Simulation summary

With MACE-MPA-0 (machine-learned potential), we obtain for ilmenite-type manganese titanate (+1% uniaxial strain along [0001]) a volume of 11 Å³/atom. In the lab, unstrained MnTiO3 (R-3) shows a volume of 10.89 Å³/atom (diffraction).